Computed values

formula, space group, experiment, theory, result
AuMn2CoO4, Pmmm, -, LDA, "D_calc 8.764 g cm⁻³; mean nearest-neighbour distance 1.982 angstrom; length of lattice vector a 2.914 angstrom; b 4.043 angstrom; c 6.911 angstrom; ⟨dNN⟩ (Co site, 6-fold coordination) 1.935 angstrom"
titanium orthosilicate (TiSiO4), "F-43m, No. 216", -, PBE, "D_calc 1.859 g cm⁻³; mean nearest-neighbour distance 1.660 angstrom; length of lattice vector a 7.937 angstrom; ⟨dNN⟩ (Ti site, 4-fold coordination) 1.806 angstrom"
Ga2InBAs4, "P3m1, No. 156", -, PBE, D_calc 5.182 g cm⁻³; mean nearest-neighbour distance 2.374 angstrom; length of lattice vector a 3.965 angstrom; c 13.29 angstrom; avg. 1NN shell distance (As site) 2.437 angstrom
TiSc3O6, "P-62m, No. 189", -, r2SCAN, "D_calc 3.268 g cm⁻³; mean nearest-neighbour distance 1.969 angstrom; length of lattice vector a 6.343 angstrom; c 4.066 angstrom; ⟨dNN⟩ (Sc site, 5-fold coordination) 2.101 angstrom"
Co2Cl3I3, "Amm2, No. 38", -, rev-vdW-DF2, "D_calc 4.694 g cm⁻³; mean nearest-neighbour distance 2.388 angstrom; length of lattice vector a 5.930 angstrom; b 11.22 angstrom; c 6.435 angstrom; ⟨dNN⟩ (Co site, 8-fold coordination) 2.557 angstrom"
PtZnSe2, "P-3m1, No. 164", -, PBE, "D_calc 8.802 g cm⁻³; mean nearest-neighbour distance 2.664 angstrom; length of lattice vector a 4.143 angstrom; c 5.311 angstrom; ⟨dNN⟩ (Zn site, 8-fold coordination) 2.766 angstrom"
MgPtZn, Imma, -, PBEsol, "D_calc 9.892 g cm⁻³; mean nearest-neighbour distance 2.649 angstrom; length of lattice vector a 4.959 angstrom; b 5.483 angstrom; c 7.032 angstrom; ⟨dNN⟩ (Pt site, 12-fold coordination) 2.788 angstrom"
full-Heusler FeCo2Ge, -, a = 5.738 Å (Heusler), PBEsol, "D_calc 8.996 g cm⁻³; mean nearest-neighbour distance 2.453 angstrom; length of lattice vector a 5.666 angstrom; ⟨dNN⟩ (Ge site, 8-fold coordination) 2.453 angstrom"
Al2ScYO6, "P21/c, No. 14", -, r2SCAN, D_calc 4.108 g cm⁻³; mean nearest-neighbour distance 1.836 angstrom; length of lattice vector a 5.154 angstrom; b 5.196 angstrom; c 9.855 angstrom; lattice parameter β (conventional cell) 119.6 °
Tl3Lu, "Pm-3m, No. 221", a = 4.653 Å (diffraction), PBE, "D_calc 12.17 g cm⁻³; mean nearest-neighbour distance 3.363 angstrom; length of lattice vector a 4.756 angstrom; ⟨dNN⟩ (Lu site, 12-fold coordination) 3.363 angstrom"
TlAl2, P-3m1, -, PBE, "D_calc 6.492 g cm⁻³; mean nearest-neighbour distance 2.959 angstrom; length of lattice vector a 3.144 angstrom; c 7.718 angstrom; ⟨dNN⟩ (Tl site, 12-fold coordination) 3.220 angstrom"
GeMoS4, "Imma, No. 74", -, PBEsol, "D_calc 4.238 g cm⁻³; mean nearest-neighbour distance 2.390 angstrom; length of lattice vector a 6.476 angstrom; b 7.023 angstrom; c 10.23 angstrom; ⟨dNN⟩ (Ge site, 6-fold coordination) 2.457 angstrom"